Calculations on YIn2N3 in Immm, No. 71 with DFT-PBE (remark: doubtful: the gap is so narrow that the bands may be inverted) yield a conduction-band effective mass of 0.08 m_0.

With DFT-PBE, we obtain for CsCl-type RhIn in Pm-3m, No. 221 a bulk modulus B0 of 150 GPa.

Calculations on La2SbBi in R-3m, No. 166 with WC yield a D(E) averaged from about 0.2 eV below to about 0.2 eV above EF of 0.158 states/eV per atom and an average electron speed at the Fermi level of 5.014 10⁵ m/s.

Calculations on Hf2Zr2N3 in R3m, No. 160 ((10-10)-plane biaxial strain: -1.5%) with DFT-PBE yield a D(E) averaged from about 0.2 eV below to about 0.2 eV above EF of 0.544 states/eV per atom, a strain energy of 5.682 meV/atom and an average in-plane normal stress (+ tensile, − compressive) of -5.905 GPa.

Calculations on Li2Pd in R3m with DFT-PBE yield a crystal density of 4.226 g/cm3, a mean NN distance of 2.598 Å, a unit-cell parameter a of 2.851 Å, a lattice constant c of 20.14 Å and an average Pd-site bond length (12 nearest neighbors) of 2.725 Å.

Calculations on EuPd2Si2 in I4/mmm, No. 139 with DFT-PBEsol yield a maximum local spin moment of 6.415 Bohr magnetons.

With rSCAN, we obtain for Ta in Fm-3m an atomic volume of 18.6 Å³ per atom. When Ta (P-421m) is measured, the volume is 18.41 Å³/atom (diffraction).

Calculations on FeNiP in Pm, No. 6 with PET-OMat-S (machine-learned potential) yield an atomic volume of 11.0 Å³ per atom.